Computed values

Task: estimate the r²SCAN result for a Cu2HgS4Si(001) slab (I-42m).
Answer: ionization potential (IP) 5.08 eV

Q: What does r²SCAN give for B2LuO6Sc (R-3)?
A: The formation energy from the elements is -3.30 eV/atom.

Task: estimate the r²SCAN+rVV10 result for CsMgAlF6 (Imma).
Answer: mass density 3.96 g cm⁻³, energy above the convex hull of competing phases -43 meV atom⁻¹ and cohesive energy 5.10 eV/atom

Task: estimate the r²SCAN+rVV10 result for chalcopyrite CuGaS2 (I-42d).
Answer: mass density 4.46 g cm⁻³, energy above the convex hull of competing phases -67 meV atom⁻¹ and cohesive energy 4.04 eV/atom
Measurements on CuGaS2 (I-42d) find a density of 4.38 g/cm³ (chalcopyrite, 298 K).

Task: estimate the HSE06 result for BrO4Pr3 (Cmcm) (remark: 4f levels left out).
Answer: calculated electronic band gap 5.24 eV

Q: What does AMSET without the carriers' screening of phonons (r²SCAN's bands fitted to HSE06's, with spin-orbit coupling) give for Se2Te (C2)?
A: The Seebeck coefficient calculated with AMSET at 300 K and a hole concentration of 10¹⁹ cm⁻³ is 307 μV K⁻¹ and the hole POP scattering rate at 300 K (undoped crystal) is 21.5 per ps.

Q: What does r²SCAN give for Fe5Pt3 (Cmmm)?
A: The G is 54 GPa and the modulus of elasticity in tension is 149 GPa.

Task: estimate the r²SCAN+U result for CuGa5O8 (F-43m).
Answer: incompressibility 191 GPa

Q: What does G0W0@r²SCAN give for RhY (Cmcm)?
A: The hot-electron lifetime at 2 eV (G0W0) is 7.53 fs, the mean free path for inelastic scattering of 2 eV electrons at the G0W0 level is 2.9 nm, the mean free path for inelastic scattering of 5 eV electrons at the G0W0 level is 0.7 nm, the hot-hole lifetime at 2 eV (G0W0) is 4.2 fs and the G0W0 hole inelastic mean free path at 2 eV is 1.1 nm.

Q: What does r²SCAN give for B4NbV (P6/mmm)?
A: The volume is 8.5 A^3/atom.

Q: What does r²SCAN+rVV10 give for ScSe3Y (Pnma)?
A: The volume is 24.0 A^3/atom.

Task: estimate the r²SCAN result for a K2MoO4(20-1) slab (C2/m).
Answer: E_surf 0.25 J m-2

Q: What does r²SCAN give for Hf2O (P-31m)?
A: The spin polarization of the current (negative for minority spin) is 0.00 %, the minimum plasma energy ħω_p over all directions is 2.03 eV, the highest Drude plasma frequency along any direction is 3.54 eV, the ρ × λ is 31.0 10⁻¹⁶ Ω m², the resistivity–mean free path product along the most favorable axis is 18.2 10⁻¹⁶ Ω m² and the ρλ along the worst axis is 47.8 10⁻¹⁶ Ω m².

Task: estimate the r²SCAN result for O12Sc6W (R-3).
Answer: volume 11.3 A^3/atom
In the lab, O12Sc6W (R-3) shows a volume of 11.66 Å³/atom (diffraction).

Task: estimate the r²SCAN+U result for Ba2Cu2LaNbO8 (I4/mcm).
Answer: highest magnetic moment on any atom 0.59 μ_B, saturation magnetisation μ_0M_s 0.00 T and magnetic energy difference ΔE = E_other − EFM (lowest-energy other order) -163 meV per magnetic atom

Q: What does r²SCAN give for a BeTa2(112) slab (I4/mcm)?
A: The work function φ is 3.95 eV.

Task: estimate the r²SCAN result for Cd4OF6 (P42/nmc).
Answer: incompressibility 106 GPa

Q: What does PBEsol give for Al3Hf2Ru (P63/mmc)?
A: The G is 93 GPa and the modulus of elasticity in tension is 232 GPa.

Q: What does r²SCAN, intrinsic part, bands filled at 300 K give for Ni5SbTe2 (I4/mmm)?
A: The unconventional spin Hall conductivity (r²SCAN, spin polarisation along the spin flow) is 56 ħ/e S/cm and the σSH (r2SCAN) is -103 ħ/e S/cm.

Q: What does Boltzmann equation in r²SCAN+U give for CrO5Ti2 (P-1) (remark: without scattering by spins)?
A: The κL,max/κL,min at 600 K from the r²SCAN+U phonon BTE is 1.19, the lattice thermal conductivity along the least conductive direction at 600 K (BTE, r2SCAN+U) is 6.19 W/m·K and the mean phonon thermal conductivity κph at 600 K calculated using r2SCAN with a Hubbard U correction is 6.71 W/m·K.

Q: What does HSE06 give for I4Sr (P-1)?
A: The highest principal lattice thermal conductivity at 300 K from the Peierls–Boltzmann equation with the HSE06 hybrid functional is 0.51 W/m·K.

Task: estimate the linear response in PBEsol result for ordered Hf0.5Zr0.5N (R-3m).
Answer: total EPC strength 0.67

Task: estimate the r²SCAN result for CeO4Si (I41/amd).
Answer: formation energy from the elements -3.35 eV/atom
In the lab, it shows a formation enthalpy of -1972 kJ/mol (powder, 298 K, oxide melt solution calorimetry).

Task: estimate the r²SCAN, of the electrons alone, at long wavelengths result for ordered Mg0.75Zn0.25O (Pm-3m).
Answer: birefringence 0.000 and refractive index n 1.852